Computed values

tetragonal tungsten trioxide (WO<sub>3</sub>) (P-42<sub>1</sub>m), +1.5% uniaxial strain along [110] | DFT-r2SCAN | lattice constant a: 7.611 Å | lattice constant c: 3.868 Å | density: 6.874 g/cm³ | mean distance to the nearest neighbour: 1.785 Å | shortest distance from W to its first shell of neighbours: 1.770 Å | longest distance from W to its first shell of neighbours: 2.114 Å [expt.: unstrained WO3 (P21/c): density = 7.16 g/cm³]
orthorhombic MoLiPO<sub>5</sub> (Pnma), -0.5% biaxial strain in the (100) plane | DFT (LDA) | lattice constant a: 7.301 Å | lattice constant b: 6.473 Å | lattice constant c: 7.222 Å | density: 4.162 g/cm³ | mean distance to the nearest neighbour: 1.677 Å | shortest distance from Mo to its first shell of neighbours: 1.886 Å
tetragonal NiZr<sub>2</sub> (I4/mcm), +2.4% biaxial strain in the (001) plane | DFT (LDA) | lattice constant a: 6.521 Å | lattice constant c: 4.961 Å | density: 7.594 g/cm³ | mean distance to the nearest neighbour: 2.654 Å | shortest distance from Zr to its first shell of neighbours: 2.741 Å | longest distance from Zr to its first shell of neighbours: 3.457 Å [expt.: unstrained NiZr2 (I4/mcm): density = 7.234 g/cm³ (single crystal, 293 K); unstrained NiZr2 (tetragonal, I4/mcm): a = 6.425, c = 5.299 Å (X-ray diffraction)]
Ni3Cd3AlAs (Pmm2), at 2.5 GPa | DFT-PBEsol | lattice constant a: 3.545 Å | lattice constant b: 8.226 Å | lattice constant c: 4.110 Å | density: 8.524 g/cm³ | mean distance to the nearest neighbour: 2.566 Å | shortest distance from Ni to its first shell of neighbours: 2.500 Å
trigonal Zr<sub>2</sub>N<sub>2</sub>S (P-3m1), -2.4% biaxial strain in the (11-20) plane | DFT-PBEsol | lattice constant a: 3.550 Å | lattice constant c: 6.218 Å | density: 5.803 g/cm³ | mean distance to the nearest neighbour: 2.226 Å | shortest distance from N to its first shell of neighbours: 2.101 Å | longest distance from N to its first shell of neighbours: 2.138 Å [expt.: unstrained Zr2N2S (P-3m1): a = 3.605, c = 6.421 Å (powder, diffraction)]
NaLiSiH6 (F-43m) | DFT-PBE | lattice constant a: 7.057 Å | density: 1.211 g/cm³ | mean distance to the nearest neighbour: 1.740 Å | shortest distance from Li to its first shell of neighbours: 1.923 Å | longest distance from Li to its first shell of neighbours: 1.923 Å
zircon-type ScPO4 (I41/amd) | DFT-PBEsol | lattice constant a: 6.585 Å | lattice constant c: 5.787 Å | density: 3.704 g/cm³ | mean distance to the nearest neighbour: 1.646 Å | shortest distance from O to its first shell of neighbours: 1.545 Å | longest distance from O to its first shell of neighbours: 1.545 Å [expt.: a = 6.571, c = 5.789 Å (xenotime (zircon-type) tetragonal, 300 K, powder XRD), density = 3.7 g/cm³ (tetragonal)]
cubic cesium iodide (CsI) (Fm-3m) | DFT-PBEsol | lattice constant a: 7.632 Å | density: 3.882 g/cm³ | mean distance to the nearest neighbour: 3.816 Å | shortest distance from Cs to its first shell of neighbours: 3.816 Å | longest distance from Cs to its first shell of neighbours: 3.816 Å [expt.: a = 7.66 Å (β, rock-salt); CsI (Pm-3m): density = 4.52 g/cm³ (single crystal, 293 K)]
rhombohedral Ti<sub>8</sub>C<sub>5</sub> (R-3m), -2.25% biaxial strain in the (0001) plane | DFT-PBE | lattice constant a: 5.996 Å | lattice constant c: 15.06 Å | density: 4.708 g/cm³ | mean distance to the nearest neighbour: 2.097 Å | shortest distance from Ti to its first shell of neighbours: 2.089 Å | longest distance from Ti to its first shell of neighbours: 2.144 Å [expt.: unstrained Ti8C5 (trigonal ordered, R-3m): a = 6.115, c = 14.9 Å]
CdMnS2 (Cm), -2.4% uniaxial strain along [010] | DFT-PBEsol | lattice constant a: 6.901 Å | lattice constant b: 3.914 Å | lattice constant c: 6.573 Å | density: 4.330 g/cm³ | mean distance to the nearest neighbour: 2.388 Å | shortest distance from S to its first shell of neighbours: 2.351 Å
rhombohedral CrTiO<sub>3</sub> (R32), +2% biaxial strain in the (0001) plane | DFT-PBE | lattice constant a: 5.091 Å | lattice constant c: 13.84 Å | density: 4.744 g/cm³ | mean distance to the nearest neighbour: 2.008 Å | shortest distance from Cr to its first shell of neighbours: 1.996 Å | longest distance from Cr to its first shell of neighbours: 2.048 Å
monoclinic BaNCTeCl (P2<sub>1</sub>/m), -1.2% biaxial strain in the (100) plane | DFT-PBE | lattice constant a: 6.097 Å | lattice constant b: 4.601 Å | lattice constant c: 10.13 Å | density: 3.867 g/cm³ | mean distance to the nearest neighbour: 2.078 Å | shortest distance from C to its first shell of neighbours: 1.183 Å
CeB6 (Pm-3m), -0.5% uniaxial strain along [111] | DFT-PBE | lattice constant a: 4.115 Å | density: 4.886 g/cm³ | mean distance to the nearest neighbour: 1.831 Å | shortest distance from Ce to its first shell of neighbours: 3.008 Å | longest distance from Ce to its first shell of neighbours: 3.028 Å | mean transverse strain: 0.158 % [expt.: unstrained CeB6 (cubic hexaboride, Pm-3m): a = 4.141 Å; unstrained CeB6 (cubic, Pm-3m): density = 4.79 g/cm³]
monoclinic Sn<sub>4</sub>Ni<sub>4</sub>AuAg (Pm), -1.2% uniaxial strain along [010] | DFT (LDA) | lattice constant a: 5.254 Å | lattice constant b: 4.163 Å | lattice constant c: 7.353 Å | density: 10.47 g/cm³ | mean distance to the nearest neighbour: 2.543 Å | shortest distance from Ni to its first shell of neighbours: 2.454 Å
hexagonal barium carbonate (BaCO<sub>3</sub>) (P6<sub>3</sub>/mmc) | DFT-PBEsol | lattice constant a: 5.436 Å | lattice constant c: 5.445 Å | density: 4.704 g/cm³ | mean distance to the nearest neighbour: 1.588 Å | shortest distance from Ba to another atom: 2.731 Å [expt.: BaCO3 (witherite, Pnma): density = 4.3 g/cm³]
cubic Co<sub>3</sub>Dy<sub>3</sub>As<sub>4</sub> (I-43d) | DFT-PBE | lattice constant a: 9.028 Å